Q: What does r²SCAN give for Co3NiAlGe3 (space group R3, No. 146) (remark: metallic, and in good metals electrons carry most of the heat)?
A: The Pugh's ductility index (B/G) is 1.96, the vl is 6.08 km/s, the shear-wave speed cs is 3.35 km/s, the average sound speed v_avg is 3.73 km/s, the ΘD is 486 K and the κph,min is 1.4 W/mK.

Q: What does r²SCAN give for U3Si2C2 (space group I4/mmm, No. 139)?
A: The magnetic moment at the C site is -0.08 μB.

Task: estimate the r²SCAN result for La2Sn5 (space group Cmmm, No. 65).
Answer: bulk modulus K 55 GPa

Task: estimate the r²SCAN+rVV10 result for Y2Se2S (space group Immm, No. 71).
Answer: volume per atom 27.4 Å³ per atom

Task: estimate the r²SCAN result for Th2CoNiSi4 (space group Amm2, No. 38).
Answer: density of states at the Fermi level with spin-orbit coupling 0.29 per eV per atom

Q: What does r²SCAN give for Ca10(PO4)6Se (space group P-3, No. 147)?
A: The electron band mass is 0.92 m_0.

Q: What does r²SCAN give for β-tungsten monoboride (space group Cmcm, No. 63)?
A: The bulk modulus K is 361 GPa.
Measurements on WB (I41/amd) find a bulk modulus of 381 GPa (powder, radial X-ray diffraction in a diamond anvil cell to 36 GPa).

Task: estimate the r²SCAN result for La4Ag3Zn (space group P4/mmm, No. 123).
Answer: formation energy from the elements -0.28 eV/atom

Q: What does r²SCAN+rVV10 give for SrGdAgTe2Se (space group Cmcm, No. 63)?
A: The formation energy from the elements is -1.52 eV/atom.

Q: What does r²SCAN give for LaPdZn4 (space group Pmma)?
A: The plasma frequency ωp is 4.17 eV, the square root of the mean-square Fermi velocity is 4.87 ×10⁵ m/s, the product of electrical resistivity ρ and carrier mean free path λ is 15.1 ×10⁻¹⁶ Ω m², the smallest principal plasma frequency is 3.53 eV, the plasma frequency along the direction where it is highest is 4.72 eV and the resistivity × MFP along the best axis is 12.7 ×10⁻¹⁶ Ω m².

Q: What does r²SCAN give for RbPu2O7 (space group Imma)?
A: The hole effective mass along [010] is 2.9 m_0, the hole mass parallel to the c-axis is 3.4 m_0 and the hole effective mass along the a axis is 8.9 m_0.

Task: estimate the r²SCAN result for Pd4BBi (space group C2/c, No. 15).
Answer: CIELAB lightness 80, CIELAB a* (+ red, − green) -1, CIELAB b* 6 and chroma in the CIE L*a*b* colour space 6

Q: What does r²SCAN+U give for Ba2CaYCo8O14 (space group P1, No. 1)?
A: The magnetization M is 0.00 μB per atom.

Q: What does HSE06 give for Tl6MnCl8 (space group Fm-3m)?
A: The calculated electronic band gap is 3.22 eV.

Q: What does r²SCAN give for Sc6In2C (space group Fm-3m)?
A: The magnetic polarization J is 0.084 T and the electron spin polarisation at εF is 29 %.

Q: What does r²SCAN give for Pb2TeO6 (space group P-31c, No. 163)?
A: The mh* (ab plane) is 0.85 m_0 and the hole mass parallel to the c-axis is 0.61 m_0.

Q: What does r²SCAN+rVV10 give for C8H14O12Sr2 (space group P21/c)?
A: The principal EFG component Vzz at the Sr site is -4.33 ×10²¹ V/m², the Sr-site field-gradient asymmetry parameter is 0.60, the Sr NQCC (absolute value) is 31.9 MHz and the highest nuclear quadrupole resonance frequency of strontium is 5.17 MHz.

Q: What does r²SCAN+rVV10 give for C8H17Cl4N3O4Sn (space group Ima2)?
A: The principal EFG component Vzz at the Sn site is -2.34 ×10²¹ V/m² and the Sn-site field-gradient asymmetry parameter is 0.51.

Q: What does HSE06 give for C8H14Cl2N10 (space group P-1, No. 2)?
A: The calculated direct gap Eg^dir is 3.05 eV and the calculated SOC-corrected band gap is 2.88 eV.

Q: What does r²SCAN+rVV10 give for CoSn3Te (space group P2_1, No. 4)?
A: The average Bader charge of Co is -0.45 e, the average Bader charge of Sn is 0.33 e and the average Bader charge of Te is -0.54 e.

Task: estimate the r²SCAN result for HfAgZn (space group P4/nmm, No. 129).
Answer: interband contribution to ε2 at 3 eV 12 and interband contribution to ε2 at 5 eV 9.9

Task: estimate the r²SCAN result for Fe2Ir3Zn (space group P4/mmm).
Answer: reflectivity (450 nm) 56 %, reflectivity (550 nm) 59 %, reflectivity (633 nm) 55 % and reflectivity (650 nm) 55 %

Task: estimate the r²SCAN result for FeCoRhIr (space group Pmmm).
Answer: density of states at the Fermi level with spin-orbit coupling 0.59 per eV per atom and atomisation energy per atom including spin-orbit effects 5.28 eV/atom

Task: estimate the r²SCAN+rVV10 result for C12H13CdNO6S2 (space group P2_1, No. 4).
Answer: principal EFG component Vzz at the N site -10.4 ×10²¹ V/m², N-site field-gradient asymmetry parameter 0.22, N NQCC (absolute value) 5.12 MHz, highest nuclear quadrupole resonance frequency of nitrogen 4.13 MHz, principal EFG component Vzz at the Cd site 6.72 ×10²¹ V/m² and Cd-site field-gradient asymmetry parameter 0.23